Calculated properties

| compound | space group | case | functional | remark | result | experiment |
|---|---|---|---|---|---|---|
| cubic NaSrHfNbO6 | F-43m | - | LAK | - | computed direct band gap 3.023 eV | - |
| Sr2CuPd3P4 | P-4m2 | +1.5% biaxial strain in the (001) plane | MS1 | doubtful | DOS near EF (about ±0.2 eV) 0.389 states/eV per atom | - |
| rhombohedral CdGeO3 | R-3c | - | PBEsol | - | computed direct band gap 1.078 eV | - |
| trigonal Tl2MnF6 | P-3m1 | - | r²SCAN | - | effective mass of electrons 3.62 m_e | - |
| rhombohedral In2Al5As6P | R3m | - | SCAN+rVV10 | - | orientationally averaged effective hole mass (harmonic average) 0.277 m_e | - |
| fcc Xe | - | - | r2SCAN+D3(BJ) | - | orientationally averaged effective hole mass (harmonic average) 1.523 m_e | - |
| Ba2AuN | Cmcm | +1% biaxial strain in the (001) plane | r²SCAN | - | atomic volume 27.7 Å³/atom | - |
| CaGa2 | R-3m | - | WC | - | formation energy from the elements -0.26 eV atom⁻¹ | CaGa2 (P63/mmc): formation enthalpy -116 kJ/mol (give or take 0.05, at 298 K, by liquid-gallium solution calorimetry) |
| tetragonal MgScAl6 | P4/mmm | - | r²SCAN | - | atomic volume 17.2 Å³/atom | - |
| monoclinic K2N2F | C2/m | - | r²SCAN | doubtful: two programs disagree under PBEsol | atomic volume 18.3 Å³/atom | - |
| Li4In2Al2Se3S5 | P1 | - | r²SCAN | doubtful: it includes the strain energy of another functional's geometry | formation energy from the elements -1.26 eV atom⁻¹ | - |
| tetragonal YHf4Fe5 | P4/mmm | - | PET-OMat-S (machine-learned potential) | - | atomic volume 15.9 Å³/atom | - |
| monoclinic MoTlOCl4 | C2 | +3% [001] uniaxial strain | HSE06 | - | computed VBM–CBM gap 1.67 eV | - |
| triclinic C12H10CuN12 | P-1 | - | r2SCAN+D3(BJ) | - | orientationally averaged effective hole mass (harmonic average) 3.404 m_e; largest local magnetic moment (spin contribution) 0.679 μB | - |
| HfSn2SSe5 | P3m1 | - | B3PW91 | - | computed direct band gap 2.022 eV | - |
| Nb3CrN4 | R-3m | on the lattice of Hf3CrN4 | LDA | - | spin polarization near the Fermi level 5.58 % | - |
| Zr3Ti3CN2 | P31m | - | r2SCAN+D3(BJ)-ATM | - | magnetization M 0.20 μB per atom | - |
| rhombohedral LuGaB2O6 | R-3 | - | SevenNet-0 (machine-learned potential) | - | second-order elastic constant C44 65.44 GPa; Poisson's ratio νH in the Hill approximation 0.296; longitudinal sound velocity vl (polycrystalline) 6.528 km/s; transverse acoustic velocity vT in polycrystalline form 3.512 km/s; elastic Debye temperature θD 540.6 K | - |
| monoclinic CsFeI2Br | C2/m | 120-degree spiral spin configuration | PBEsol | - | mean nearest-neighbour (NN) spacing 2.743 angstrom | - |
| triclinic C11H12FAtN4O3 | P1 | - | LDA | - | orientationally averaged effective hole mass (harmonic average) 2.082 m_e | - |
| tetragonal KAu2P | I-42d | -1.5% equibiaxial strain in (001) | PBEsol | - | orientationally averaged effective hole mass (harmonic average) 0.149 m_e; E_strain 1.249 meV/atom; direction-averaged in-plane stress σip (positive for tension) -0.442 GPa | - |
| tetragonal AuCu4 | I4/mmm | - | PBEsol | - | volumetric mass density 11.93 g/cm^3; mean nearest-neighbour (NN) spacing 2.527 angstrom; lattice constant a 2.697 angstrom; average of the 12 shortest interatomic distances from the Cu site 2.593 angstrom | - |
| trigonal WTeO6 | P3 | - | PBEsol | - | threshold energy for strong absorption (10 per micrometer) 2.656 eV; reflectance at 589 nm 25.21 %; refractive index n (λ = 589 nm) 3.017; 589 nm extinction coefficient 0.008; refractive index n (λ = 193 nm) 1.299; 193 nm extinction coefficient 0.809 | - |
| PbCdSTe | R3m | -3% biaxial strain in the (0001) plane | HSE06 | - | computed VBM–CBM gap 0.44 eV | - |
| hexagonal LaAuAl | P-6m2 | - | SevenNet-0 (machine-learned potential) | - | atomic volume 24.5 Å³/atom | - |
| tetragonal V4Mo3 | I4/mmm | - | PET-OMAD-S (machine-learned potential) | - | second-order elastic constant C44 26.20 GPa; Poisson's ratio νH in the Hill approximation 0.396; longitudinal sound velocity vl (polycrystalline) 5.631 km/s; transverse acoustic velocity vT in polycrystalline form 2.340 km/s; elastic Debye temperature θD 327.7 K | - |
| rutile HfO2 | P42/mnm | - | SCAN | - | atomic volume 12.3 Å³/atom | HfO2 (P21/c): volume 11.53 Å³/atom (diffraction) |
| triclinic ScAl5As5Se | P1 | - | r²SCAN | - | DOS near EF (about ±0.4 eV) 0.158 states/eV per atom | - |
| cubic NbAg3 | Fm-3m | - | r²SCAN | - | second-order elastic constant C44 86.54 GPa; Poisson's ratio νH in the Hill approximation 0.385 | - |
| alpha-TiCu4 | - | (001) in-plane biaxial strain of +4.5%, no out-of-plane cell relaxation | mBEEF | - | computed VBM–CBM gap 0.00 eV | - |
| Li2MgNi3H9 | P-3m1 | -3% biaxial strain in the (0001) plane | HSE06 | - | computed VBM–CBM gap 0.00 eV | - |
| chalcopyrite CuGaTe2 | I-42d | +1% [110] uniaxial strain | PBEsol | - | atomic volume 26.9 Å³/atom | - |